Simulation summary

## HfMoGe (Pnma), (001) surface, 8.3 Å film
optB86b-vdW results
remark: doubtful: it includes the strain energy of another functional's geometry
surface energy γ: 2.41 J/m^2

## (010) InScN2 surface (No. 26), slab thickness = 12.2 Å
PET-OMat-S (machine-learned potential) results
surface energy γ: 1.28 J/m^2

## BiGaO3 (R-3)
DFT (PBEsol) results
remark: doubtful: it relaxed to a cell whose proportions differ from the given one's by over 8%
C13: 23.10 GPa
C33: 15.76 GPa
C44: 21.11 GPa
Hill-averaged Poisson ratio: 0.230
polycrystalline longitudinal sound velocity: 3.215 km s⁻¹
shear sound speed (polycrystalline): 1.903 km s⁻¹

## (001) Hf4TaN4 surface (No. 87), slab thickness = 4.5 Å
DFT (PBEsol) results
mean density of states in a window of roughly ±0.2 eV centred on E_F: 0.496 states/eV per atom

## LaI3 (No. 63), sheet, 3L
DFT-LDA results
computed E_g^dir: 1.836 eV

## HfMnIr2Co2Al2 (No. 115), neutral Hf vacancy, 32-atom host supercell, chemical potentials taken from the elemental phases
DFT (r2SCAN) results
formation enthalpy: 4.91 eV

## Cs4Cu2SbBi (Amm2), neutral Sb-on-Bi antisite, 32-atom cell, from the pure elements
SG4 results
formation enthalpy: -0.29 eV

## LaVO4 (No. 88)
HISS results
computed band-gap energy: 5.52 eV
experimental value: LaVO4 (monoclinic monazite, P21/c): band gap 3.5 eV (powder)

## TaPt6Ga (No. 123), Hf substitutional on Ta, sublattice concentration 1/4
DFT (r2SCAN) results
mean density of states in a window of roughly ±0.4 eV centred on E_F: 0.308 states/eV per atom

## U3Ru2NiAl3 (No. 157), neutral interstitial H atom, 27-site supercell
DFT (PBEsol) results
largest displacement of a host atom: 0.094 Å

## Nb4B2SnGe (No. 187)
DFT (r2SCAN) results
a: 3.313 Å
unit cell dimension c: 13.19 Å
ρ: 7.741 g/cm³
avg. NN distance r_NN: 2.409 Å
shortest nearest-neighbor distance: 2.269 Å

## TiAl2 (No. 141), Pd substitutional on Al (next to 8 Al and 4 Ti), 6.25% Pd doping
DFT (r2SCAN) results
a: 3.937 Å
unit cell dimension c: 24.21 Å
mean distance between the dopant and its 12 nearest neighbours: 2.796 Å
change in average atomic volume: -0.447 %

## Ti3Pt2NiSi3 (P3m1), (11-20) surface, 8.1 Å film
DFT (PBEsol) results
surface energy γ: 2.34 J/m^2

## B5N2PAs2 (No. 8), neutral B vacancy (site 4 of 5), 30-site supercell
r2SCAN+rVV10 results
computed largest gap near E_F: 0.404 eV
computed gap between the highest occupied and lowest unoccupied levels: 0.000 eV

## (11-20) Na2SrO2 surface (No. 164), slab thickness = 7.5 Å
hybrid DFT (HSE06) results
avg. NN distance r_NN: 2.293 Å
geometric slab thickness excluding atomic radii: 5.778 Å
shortest nearest-neighbor distance: 2.213 Å

## Cd2Hg3S3Se2 (No. 44), neutral Hg vacancy (site 3 of 3), 30-atom host supercell, chemical potentials taken from the elemental phases
DFT (r2SCAN) results
formation enthalpy: 2.74 eV